Simulation summary

Formula & Space group & Case & Method & Result & experimental value \\
\hline
BaPdZn(0001) surface & P6₃/mmc & - & r2SCAN & surface energy γ 0.75 J/m² & - \\
CsBa₂Br₃Cl₂ & P2₁/c & - & r²SCAN+rVV10 & magnetic moment 0.00 μB per atom & - \\
NaBaAl₄O₆N & P31c & - & r2SCAN & hydrogenic donor binding energy 77.29 meV; aB* of a hydrogen-like donor 9.5 Å; total (electronic + ionic) dielectric constant ε0 for screening of a point charge 10.3 & - \\
LiScBi & P4/nmm & - & r²SCAN+rVV10 & V/N 25.8 Å^3/atom & - \\
solid solution of 15 mol% GaAs in GaSb, Zn-doped at a level of 10^20.28 cm⁻³, grown under hydrogen (10^−0.5 bar, 700 °C, anion share 0.85) and thermally annealed at 550 °C & - & - & VASP (PBEsol with hybrid band edges) & log₁₀ of the hole density in cm⁻³ 20.28; log10 of the compensating charge concentration in cm⁻³ 18.22; common logarithm of the solubility per cubic centimeter 20.41; μ − μ_sat -0.0801 eV & - \\
YCu₄Al & Cmmm & - & r2SCAN & mass density 6.80 g/cm3; signed distance to the hull of all other phases (positive above) -8 meV atom⁻¹; cohesive energy 4.21 eV atom⁻¹; Fermi-level density of states 0.46 per eV per atom & - \\
Pd(100) exposed to Au at a flux of 0.2 ML/s at 340 K & - & - & PBE hop and exchange barriers with kinetic Monte Carlo & atoms embedded in the seed layer by exchange 0.0 % & - \\
Y3Si5 on Si, 1/3 B in plane 1, doped to 3 × 10²⁰ cm⁻³ & - & - & our DFT code (PBE) & energy barrier for electrons 0.154 eV; ideal work of separation 2.17 J/m²; depth of the Fermi level in the slab's own bands 0.00 eV; log10 of the p-type specific contact resistivity -8.66 Ω cm² & - \\
CdTe with dopant densities of 10^16.9 cm⁻³ for Li and 10^17 cm⁻³ for Cl after growth at 400 °C with anion share 0.3 & - & - & VASP (PBEsol) & log₁₀ of the hole density in cm⁻³ 14.43; acceptor ionization energy EA 0.0498 eV; log10 of the compensating charge concentration in cm⁻³ 17.18; μ − μ_sat 0.245 eV & - \\
delafossite CuFeO₂ & - & - & r²SCAN+U & magnetic moment 0.00 μB per atom & saturation moment per atom = 1.25 μB (delafossite, rhombohedral, powder, in a saturating field, 8 K, pulsed-field magnetization) \\
Cs3TeI & P21/m & - & r²SCAN+rVV10 & formation energy from the elements -1.42 eV atom⁻¹ & - \\
NaTlF₄ & P4/mmm & element: F, temperature: 800, vacancies: 0 & PET-MAD, by classical dynamics & log₁₀ of the fluorine tracer diffusion coefficient D* (or its upper limit) in the pristine crystal at 800 K, from MD with a universal interatomic potential -5.16 cm²/s; universal-MLIP MD log₁₀(σ) for F ion conduction in the defect-free lattice at T = 800 K (value or upper bound) 0.35 S/cm; F diffusion activation energy Ea (defect-free crystal, universal MLIP MD) 0.30 eV & - \\
KNaHg₂F₆ & Pmc2₁ & - & r2SCAN & calculated Eg (direct) 1.70 eV & - \\
La₃ThN₄ & R-3m & - & PBE & magnetic moment 0.00 μB per atom & - \\
InP with 1×10¹⁶ cm⁻³ Cd at +0.6% strain & - & - & VASP (r²SCAN) & dopant ionization energy 42.1 meV; root mean square (RMS) radius 2.42 nm; T_freeze-out 107 K & - \\
Cd(HF)(AsF₆)₂ & P2₁/c & - & HSE06 & calculated Eg (direct) 7.01 eV & - \\
BiZnO₂Cl & P2₁/m & - & HSE06 & calculated Eg (direct) 5.08 eV & - \\
ZrVAs(001) surface & I4/mmm & - & RPBE & RPBE-calculated hydrogen adsorption energy ΔE_H* -0.09 eV & - \\
Mg₃GaP₃ & P2₁/c & - & r2SCAN & V/N 21.6 Å^3/atom & - \\
Ca₂Pd₂Cd & P4/mbm & no spin & r²SCAN+rVV10 & calculated energy gap 0.00 eV & - \\
Cs₂HgO₂ & I4/mmm & - & r2SCAN & ion-clamped dielectric constant (r²SCAN) 3.18 & - \\
SiO2: α-quartz with 1 N, 2 Na and 2 H added, and 1 O removed, in charge state +1, structure efddf3 & - & - & r2SCAN & energy relative to the initial configuration -2.98 eV & - \\
KNa₃O₂ & C2/m & - & r2SCAN & mass density 2.30 g/cm3; cohesive energy 2.84 eV atom⁻¹ & - \\
Al2O3: α-Al2O3 with 1 C, 1 N and 1 H added, and 1 Al removed, in charge state −1, structure e91313 & - & - & our DFT code (PBEsol) & energy relative to the initial configuration 0.16 eV & - \\